DFT results

Task: estimate the PBEsol result for rhombohedral ScTlSe2 (space group R-3m, no. 166).
Answer: formation energy from the elements -1.24 eV per atom

Q: What does r2SCAN give for HfZrPtSe6 (space group P3m1) (remark: doubtful: it includes the strain energy of another functional's geometry)?
A: The formation energy from the elements is -1.18 eV per atom.

Q: What does PBE+D3 give for trigonal InGaBAs3 (space group P3m1, no. 156) (remark: doubtful: it includes the strain energy of another functional's geometry)?
A: The formation energy from the elements is 0.05 eV per atom.

Task: estimate the r²SCAN+D3(BJ) result for orthorhombic Li2Bi2SO3 (space group Imm2, no. 44).
Answer: formation energy from the elements -1.31 eV per atom

Q: What does LDA give for rhombohedral Ga3Al2Sb3As2 (space group R3m, no. 160)?
A: The formation energy from the elements is -0.20 eV per atom.

Task: estimate the PBE result for Y2ScAlO6 (space group Fm-3m).
Answer: formation energy from the elements -3.13 eV per atom

Task: estimate the LAK result for orthorhombic ordered In0.5Al0.5N (space group Pna2_1, no. 33) (remark: doubtful: it includes the strain energy of another functional's geometry).
Answer: formation energy from the elements -0.88 eV per atom

Task: estimate the PBEsol result for In3Al2PSb4 (space group R3m).
Answer: formation energy from the elements -0.07 eV per atom

Task: estimate the PET-MAD-S 1.6 (machine-learned potential) result for cubic CaZn5 (space group F-43m, no. 216).
Answer: formation energy from the elements -0.14 eV per atom
In experiments on CaZn5 (hexagonal, P6/mmm), the formation enthalpy is -33 kcal/mol, or -0.239 eV/atom (298 K).

Task: estimate the PBEsol result for monoclinic ordered Ta0.5Nb0.5P (space group C2, no. 5).
Answer: formation energy from the elements -1.07 eV per atom

Task: estimate the PW91 result for rhombohedral V3InO6 (space group R3, no. 146) (remark: doubtful: it includes the strain energy of another functional's geometry).
Answer: formation energy from the elements -1.89 eV per atom

Task: estimate the PBEsol result for Au6HgSn (space group R-3m).
Answer: formation energy from the elements 0.01 eV per atom

Q: What does PBE give for orthorhombic Co4Zr2Si5 (space group Ibam, no. 72)?
A: The formation energy from the elements is -0.57 eV per atom.

Q: What does PBE give for monoclinic Li3VGa2As3 (space group C2/c, no. 15)?
A: The formation energy from the elements is -0.34 eV per atom.

Task: estimate the LAK result for 3R-MoSSe (space group R3m) (remark: doubtful: it includes the strain energy of another functional's geometry).
Answer: formation energy from the elements -0.77 eV per atom

Task: estimate the PBEsol result for orthorhombic Ca2ScNbO6 (space group Pmm2, no. 25).
Answer: formation energy from the elements -3.10 eV per atom

Q: What does PBEsol give for In4AsSb3 (space group Cm)?
A: The formation energy from the elements is -0.09 eV per atom.

Task: estimate the SevenNet-l3i5 (machine-learned potential) result for Hf4AlN3 (space group P63/mmc).
Answer: formation energy from the elements -1.46 eV per atom

Q: What does PBE give for Ge2HfTiO6 (space group Fm-3m) (remark: doubtful: it includes the strain energy of another functional's geometry)?
A: The formation energy from the elements is -2.14 eV per atom.

Task: estimate the rVV10 result for CSi2O6 (space group C2).
Answer: formation energy from the elements -2.22 eV per atom

Q: What does PBE give for hexagonal Cr2MoN3 (space group P-62c, no. 190)?
A: The formation energy from the elements is -0.44 eV per atom.

Q: What does SevenNet-0 (machine-learned potential) give for tetragonal NbIrCoAl (space group P4mm, no. 99)?
A: The formation energy from the elements is -0.60 eV per atom.

Task: estimate the PET-OMat-S (machine-learned potential) result for rhombohedral Ru2CoNiSi8 (space group R3m, no. 160).
Answer: formation energy from the elements -0.35 eV per atom

Task: estimate the r2SCAN result for trigonal LuYAl2O6 (space group P-3m1, no. 164).
Answer: formation energy from the elements -3.64 eV per atom

Q: What does PBE give for tetragonal HgSiSb2 (space group P4/mmm, no. 123) (remark: doubtful: it includes the strain energy of another functional's geometry)?
A: The formation energy from the elements is 0.38 eV per atom.

Task: estimate the PBE+U result for triclinic Ca4MoCr3O12 (space group P1, no. 1).
Answer: formation energy from the elements -2.70 eV per atom

Q: What does MACE-MPA-0 (machine-learned potential) give for Nb4CN3 (space group Cm)?
A: The formation energy from the elements is -0.82 eV per atom.

Q: What does PBE give for trigonal GaAl5N6 (space group P3m1, no. 156) (remark: doubtful: it includes the strain energy of another functional's geometry)?
A: The formation energy from the elements is -1.28 eV per atom.

Q: What does WC give for trigonal AlWCN (space group P3m1, no. 156) (remark: doubtful: it includes the strain energy of another functional's geometry)?
A: The formation energy from the elements is -0.27 eV per atom.

Q: What does optB88-vdW give for Sn2Pd (space group I4/mmm)?
A: The formation energy from the elements is -0.23 eV per atom.
Experiment gives Sn2Pd (I41/acd) a formation enthalpy of -150 kJ/mol (at 300 K, by direct drop calorimetry).

Q: What does LDA give for tetragonal CdMnTe2 (space group I-42d, no. 122) (remark: not the ground state)?
A: The formation energy from the elements is -0.13 eV per atom.

Task: estimate the r2SCAN result for hexagonal MoReSe4 (space group P-6m2, no. 187) (remark: doubtful: it includes the strain energy of another functional's geometry).
Answer: formation energy from the elements -0.41 eV per atom